Compound & Space group & System & Theory & Remark & Result & lab value \\
\hline
Al₂Te₃ & Imm2, #44 & - & CHGNet 0.3.0 (machine-learned potential) & - & shear modulus (VRH average) 6.35 GPa; E_VRH 17.31 GPa; isotropic Poisson ratio (VRH) 0.363; longitudinal sound velocity vl (polycrystalline) 2.601 km/s; vt (polycrystal) 1.206 km/s; Debye temperature from elastic constants 125.8 K & - \\
Cr₂Ti₂C₃N & R3̄m, #166 & - & MACE-MPA-0 (machine-learned potential) & - & C44 83.14 GPa; isotropic Poisson ratio (VRH) 0.314; longitudinal sound velocity vl (polycrystalline) 8.519 km/s; vt (polycrystal) 4.439 km/s; Debye temperature from elastic constants 712.5 K & - \\
ordered Ge₁.₂₅Si₁.₇₅C & Pm, #6 & - & HSE06 & doubtful & calculated VBM–CBM gap 0.32 eV & - \\
HfCu₂Cs₂Te₄ & C222, #21 & - & TASK & - & harmonic average of the effective mass of holes over crystal directions 1.222 m₀ & - \\
In2Ga3Al3N8 & P3m1 & - & evGW0@r2SCAN & - & calculated VBM–CBM gap 2.32 eV & - \\
ZnAuNi₂ & P4/mmm, #123 & at 2.5 GPa & MVS & - & magnetization M 0.17 μ_B/atom & - \\
W6NiGa & Pm-3 & - & PBEsol & - & volume 14.8 Å³/atom & - \\
CdScPdNi & F-43m & - & r2SCAN & - & bulk elastic modulus 125 GPa & - \\
TlLaS₂ & R3̄m, #166 & - & PBEsol & - & Debye temperature from elastic constants 212.7 K & - \\
Al₃ScC₃ & P6₃/mmc, #194 & - & r2SCAN+rVV10 & doubtful: the gap is so narrow that the bands may be inverted & harmonic average of the effective mass of holes over crystal directions 0.327 m₀ & - \\
NpAsS & P4/nmm, #129 & - & OFR2 & - & density of states within about 0.2 eV of the Fermi energy 1.069 states/eV per atom; spin polarization near the Fermi level 81.70 %; largest local spin magnetic moment μ_spin 3.599 Bohr magnetons & - \\
Au4Mg3 & Immm & - & PBEsol & without LO-TO splitting & highest-frequency Γ mode without LO–TO splitting 288 cm^-1 & - \\
Sb3AlN2As2 & P3m1 & - & PBEsol & - & E_form 0.05 eV atom⁻¹ & - \\
C₂₄H₁₂Cl₄N₄O₂S₈ & P1̄, #2 & at 3 GPa & rVV10 & - & volume 11.3 Å³/atom & C24H12Cl4N4O2S8 (P-1) at ambient pressure: volume 13.26 Å³/atom (293 K, diffraction) \\
AlB₅N₅As & P6̄m2, #187 & keeping the AlB₅N₅P lattice & rev-vdW-DF2 & - & density of states within about 0.4 eV of the Fermi energy 0.064 states/eV per atom & - \\
Nb₄W & C2/m, #12 & - & MACE-MPA-0 (machine-learned potential) & - & volume 17.8 Å³/atom & - \\
Pt₄NbS₆Se₄ & P3m1, #156 & +2.4% [112̄0] uniaxial strain, lateral dimensions fixed & HSE06 & - & calculated VBM–CBM gap 0.00 eV & - \\
pseudobrookite-type TiSc₂O₅ & - & (001) in-plane biaxial strain of +0.8% & r2SCAN & - & calculated VBM–CBM gap 3.59 eV & - \\
InCuCoSb & P2/m, #10 & uniaxial strain ε = +0.8% along [010] & r2SCAN & - & volume 17.6 Å³/atom & - \\
Pd & Im-3m & - & WC & - & volume 14.8 Å³/atom & Pd (Fm-3m): volume 14.71 Å³/atom (diffraction) \\
MgAgZn2Se4 & C2 & - & r2SCAN+SOC & - & density of states within about 0.4 eV of the Fermi energy 0.565 states/eV per atom & - \\
CoScC₂ & Amm2, #38 & - & MACE-MPA-0 (machine-learned potential) & - & E_form -0.38 eV atom⁻¹ & - \\
PdCo₃Fe & P2₁/m, #11 & - & mBEEF & doubtful: it includes the strain energy of another functional's geometry & E_form -0.07 eV atom⁻¹ & - \\
RbTl₂AsF₆ & Fm3̄m, #225 & keeping the Cs₂RbAsF₆ lattice & G0W0+BSE & - & median optical transition energy E_med 7.238 eV & - \\